{"compound": "tetragonal TaMo4", "space_group": "I4/m", "system": "+1.2% (001) biaxial strain", "method": "EAM (force field)", "atomic volume [Å³/atom]": 16.2}
{"compound": "orthorhombic BaMgAu2Sn", "space_group": "F222", "method": "PBEsol", "atomic volume [Å³/atom]": 24.9}
{"compound": "rhombohedral CsRbS", "space_group": "R-3m", "method": "PBEsol", "atomic volume [Å³/atom]": 40.1}
{"compound": "cubic TaZrMo4", "space_group": "F-43m", "method": "PBEsol", "atomic volume [Å³/atom]": 17.2}
{"compound": "hexagonal LaScO3", "space_group": "P63/mmc", "method": "HSE06", "atomic volume [Å³/atom]": 15.0, "experimental value": "LaScO3 (Pnma): volume = 13.31 Å³/atom (diffraction)"}
{"compound": "tetragonal Y3HfZn4", "space_group": "P4/mmm", "method": "r2SCAN", "atomic volume [Å³/atom]": 21.2}
{"compound": "zinc-blende GaN", "space_group": "F-43m", "system": "-1.6% biaxial strain in the (001) plane", "method": "rMS-RPBEl", "atomic volume [Å³/atom]": 11.4, "experimental value": "unstrained GaN (P63mc): volume = 11.52 Å³/atom (diffraction)"}
{"compound": "triclinic V2Al3", "space_group": "P-1", "method": "r2SCAN", "atomic volume [Å³/atom]": 14.3}
{"compound": "Hf2ZrS3Se3", "space_group": "P3m1", "system": "at 2 GPa", "method": "r2SCAN+D3(BJ)", "atomic volume [Å³/atom]": 22.7}
{"compound": "rhombohedral Mo2Cr3Fe", "space_group": "R-3m", "system": "P = 12 GPa", "method": "LDA", "atomic volume [Å³/atom]": 11.7}
{"compound": "rhombohedral In2Al5As6Sb", "space_group": "R3m", "system": "-1.5% (0001) biaxial strain", "method": "PBEsol", "atomic volume [Å³/atom]": 24.6}
{"compound": "tetragonal InAl2BN4", "space_group": "P-42m", "system": "P = 5 GPa", "method": "PET-OMAD-S+D3(BJ) (machine-learned potential)", "atomic volume [Å³/atom]": 9.9}
{"compound": "tetragonal LaTiIr2Ga", "space_group": "I-4m2", "method": "MS-PBEl", "atomic volume [Å³/atom]": 19.2}
{"compound": "triclinic LiS", "space_group": "P-1", "method": "PBEsol", "atomic volume [Å³/atom]": 17.2}
{"compound": "CrCuTe4", "space_group": "P2/m", "system": "-1.5% biaxial strain in the (100) plane", "method": "HSEsol", "atomic volume [Å³/atom]": 25.1}
{"compound": "rhombohedral SrThCl6", "space_group": "R-3", "method": "SG4", "atomic volume [Å³/atom]": 34.6}
{"compound": "tetragonal In2SnSe", "space_group": "I-42d", "method": "r2SCAN+D3(BJ)", "atomic volume [Å³/atom]": 32.6}
{"compound": "Ga2GeTe", "space_group": "I-42d", "system": "at 4 GPa", "method": "r2SCAN", "atomic volume [Å³/atom]": 24.9}
{"compound": "tetragonal ordered CdS0.4Te0.6", "space_group": "I-4m2", "method": "Stillinger-Weber (force field)", "atomic volume [Å³/atom]": 30.1}
{"compound": "defect chalcopyrite CdAl2Te4", "method": "LDA", "atomic volume [Å³/atom]": 30.8}
{"compound": "CoPd5", "space_group": "P-62m", "method": "r2SCAN", "atomic volume [Å³/atom]": 14.5}
{"compound": "cubic Rb2SiH6", "space_group": "Fm-3m", "method": "OFR2", "atomic volume [Å³/atom]": 14.3}
{"compound": "monoclinic Ba2Cu2STeSe", "space_group": "Cm", "method": "PBEsol", "atomic volume [Å³/atom]": 24.9}
{"compound": "double perovskite Ca3WO6", "method": "r2SCAN", "atomic volume [Å³/atom]": 12.8, "experimental value": "volume = 12.91 Å³/atom (diffraction)"}